First-principles data

formula; space group; system; theory; remark; result; experiment
ordered Sn0.25Si0.75; P-4m2, tetragonal; -; PBE; -; "mass density 3.527 g/cm3; average nearest-neighbour interatomic distance 2.455 Å; a-axis length 4.062 Å; unit-cell edge length c 5.791 Å; average nearest-neighbor distance at the 4-coordinate Sn site 2.582 Å"; -
ordered LiPTe1.5S1.5; Cm, monoclinic; -; PBE; -; "mass density 3.138 g/cm3; average nearest-neighbour interatomic distance 2.355 Å; a-axis length 10.37 Å; cell length b 9.232 Å; unit-cell edge length c 7.355 Å; conventional unit-cell parameter β 123.5 deg"; -
SSe2Sn3; Immm, orthorhombic; -; r2SCAN; -; "mass density 5.734 g/cm3; average nearest-neighbour interatomic distance 2.950 Å; a-axis length 4.208 Å; cell length b 5.959 Å; unit-cell edge length c 12.62 Å; average nearest-neighbor distance at the 6-coordinate Sn site 2.977 Å"; -
CrLaO3; Pm-3m, cubic; -; PBE; not the ground state; "mass density 6.698 g/cm3; average nearest-neighbour interatomic distance 2.110 Å; a-axis length 3.898 Å; average nearest-neighbor distance at the 6-coordinate Cr site 1.949 Å"; "a = 3.9 Å (diffraction); CrLaO3 (perovskite, Pnma): density = 6.74 g/cm³"
MoO3; Cmcm, orthorhombic; -; rVV10; -; "mass density 4.651 g/cm3; average nearest-neighbour interatomic distance 1.811 Å; a-axis length 3.790 Å; cell length b 14.41 Å; unit-cell edge length c 3.765 Å; minimum distance from Mo to any other atom 1.686 Å"; MoO3 (molybdite, Pnma): density = 4.72 g/cm³ (calculated from X-ray cell)
CsHfF3; Pm-3m; -; PBEsol; -; "mass density 7.266 g/cm3; average nearest-neighbour interatomic distance 2.373 Å; a-axis length 4.383 Å; average nearest-neighbor distance at the 6-coordinate Hf site 2.191 Å"; -
Ge2Ni3RuSi2; Pm, monoclinic; -; PBEsol; -; "mass density 7.733 g/cm3; average nearest-neighbour interatomic distance 2.331 Å; a-axis length 5.499 Å; cell length b 3.103 Å; unit-cell edge length c 6.024 Å; conventional unit-cell parameter β 90.51 deg"; -
TiNbCo4; F-43m; +0.75% biaxial strain in the (001) plane; PBE; -; "mass density 8.290 g/cm3; average nearest-neighbour interatomic distance 2.489 Å; minimum first-shell distance around Nb 2.764 Å; maximum distance from Nb to its first-shell neighbors 2.904 Å; (001) out-of-plane strain -0.649 %"; -
AlN2Y; P3m1, trigonal; -; PBEsol; -; "mass density 4.258 g/cm3; average nearest-neighbour interatomic distance 1.991 Å; a-axis length 3.448 Å; unit-cell edge length c 16.35 Å; average nearest-neighbor distance at the 4-coordinate Y site 2.190 Å"; -
BiNbSe4; P-6m2, hexagonal; -; PBE+D3(BJ); -; "mass density 7.106 g/cm3; average nearest-neighbour interatomic distance 2.754 Å; a-axis length 3.568 Å; unit-cell edge length c 13.09 Å; average nearest-neighbor distance at the 6-coordinate Bi site 2.880 Å"; -
CCo; Pnma, orthorhombic; -; r2SCAN; -; "mass density 7.089 g/cm3; average nearest-neighbour interatomic distance 1.741 Å; a-axis length 6.987 Å; cell length b 2.495 Å; unit-cell edge length c 3.813 Å; average nearest-neighbor distance at the 9-coordinate C site 2.135 Å"; -
Fe4La3O12Y; Im-3m, cubic; -; PBEsol; -; "mass density 7.002 g/cm3; average nearest-neighbour interatomic distance 2.053 Å; a-axis length 7.588 Å; average nearest-neighbor distance at the 6-coordinate Fe site 1.897 Å"; -
CdGa2Se4; P1, triclinic; -; PBEsol; -; "mass density 5.375 g/cm3; average nearest-neighbour interatomic distance 2.435 Å; a-axis length 6.867 Å; cell length b 6.870 Å; unit-cell edge length c 7.913 Å"; CdGa2Se4 (defect chalcopyrite, I-4): density = 5.32 g/cm³
C3MoNa; Pm-3m, cubic; -; LDA; -; "mass density 3.854 g/cm3; average nearest-neighbour interatomic distance 2.197 Å; a-axis length 4.057 Å; average nearest-neighbor distance at the 2-coordinate C site 2.029 Å"; -
GdPd3; Pm-3m, cubic; +0.8% (110) biaxial strain; PBEsol; -; "mass density 11.59 g/cm3; average nearest-neighbour interatomic distance 2.861 Å; minimum first-shell distance around Pd 2.861 Å; maximum distance from Pd to its first-shell neighbors 2.904 Å; (110) out-of-plane strain -0.685 %"; -
Ag2Ni3P; R-3m; -; PBE; -; "mass density 8.870 g/cm3; average nearest-neighbour interatomic distance 2.430 Å; a-axis length 5.052 Å; unit-cell edge length c 10.74 Å; average nearest-neighbor distance at the 16-coordinate Ag site 2.867 Å"; -
ordered Sr3Sn0.5Ge0.5O; Pmma, orthorhombic; Pmma site ordering, fraction of unlike pairs = 67%; PBEsol; -; "mass density 4.818 g/cm3; average nearest-neighbour interatomic distance 2.694 Å; a-axis length 10.09 Å; cell length b 7.144 Å; unit-cell edge length c 7.164 Å"; -
ordered Ga0.5Al0.5BP2; Pmm2, orthorhombic; -; PBEsol; -; "mass density 3.168 g/cm3; average nearest-neighbour interatomic distance 2.146 Å; a-axis length 3.300 Å; cell length b 4.661 Å; unit-cell edge length c 8.255 Å; average distance from the P site to the atoms in its nearest-neighbour shell 2.262 Å"; -
Ni3PSi5; P3m1, trigonal; -; PBEsol; -; "mass density 4.856 g/cm3; average nearest-neighbour interatomic distance 2.329 Å; a-axis length 3.808 Å; unit-cell edge length c 9.460 Å; average nearest-neighbor distance at the 10-coordinate P site 2.585 Å"; -
CsO6Sn2Y; P4/mmm, tetragonal; -; PBE; -; "mass density 6.570 g/cm3; average nearest-neighbour interatomic distance 2.215 Å; a-axis length 4.126 Å; unit-cell edge length c 8.243 Å; average nearest-neighbor distance at the 6-coordinate Sn site 2.085 Å"; -
GeNbPd; P4/nmm, tetragonal; -; r2SCAN; -; "mass density 9.011 g/cm3; average nearest-neighbour interatomic distance 2.604 Å; a-axis length 3.836 Å; unit-cell edge length c 6.813 Å; average nearest-neighbor distance at the 12-coordinate Nb site 2.816 Å"; -
scheelite-type IKO4; -; -; PBEsol; -; "mass density 3.720 g/cm3; average nearest-neighbour interatomic distance 1.952 Å; a-axis length 5.753 Å; unit-cell edge length c 12.41 Å; average nearest-neighbor distance at the 8-coordinate K site 2.796 Å"; density = 3.618 g/cm³ (tetragonal, 288 K), a = 5.734, c = 12.655 Å (tetragonal)
BeS2Sn; P4mm, tetragonal; -; rev-vdW-DF2; -; "mass density 3.867 g/cm3; average nearest-neighbour interatomic distance 2.385 Å; a-axis length 4.533 Å; unit-cell edge length c 4.010 Å; average nearest-neighbor distance at the 4-coordinate Be site 2.268 Å"; -
L21 Co2GaMn; -; -; PBEsol; -; "mass density 9.013 g/cm3; average nearest-neighbour interatomic distance 2.439 Å; a-axis length 5.633 Å; average nearest-neighbor distance at the 8-coordinate Ga site 2.439 Å"; a = 5.77 Å (L21 full Heusler, 300 K, powder XRD)